r2SCANh predicts that As2 Li1 Sn2 (space group R-3m) has a volume per atom of 23.8 Å^3/atom. revTPSS gives B1 Na1 O2 (space group R-3c) a volume per atom of 11.1 Å^3/atom. Experiment gives it a volume of 11.08 Å³/atom (diffraction). HSE06+D3 predicts that hexagonal Sc3In (space group P63/mmc) has a volume per atom of 21.8 Å^3/atom. Experiment gives it a volume of 23.13 Å³/atom (diffraction). LAK predicts that pyrite-type MnSe2 has a volume per atom of 23.3 Å^3/atom. In the lab, it shows a volume of 22.02 Å³/atom (diffraction). AM05 predicts that P2 Se5 (space group P21/c) has a volume per atom of 30.9 Å^3/atom. As measured, it has a volume of 26.97 Å³/atom (295 K, diffraction). r2SCANh predicts that NbSe3 (space group P21/m) has a volume per atom of 22.5 Å^3/atom. Experimentally, it has a volume of 21.39 Å³/atom (diffraction). r2SCAN+rVV10, at 300 K with vibrations gives zinc-blende InSb a volume per atom of 34.9 Å^3/atom. Experimentally, it has a volume of 34.12 Å³/atom (diffraction). rVV10 predicts that chalcostibite CuSbS2 (space group Pnma) has a volume per atom of 21.9 Å^3/atom. Experiment gives it a volume of 20.69 Å³/atom (diffraction).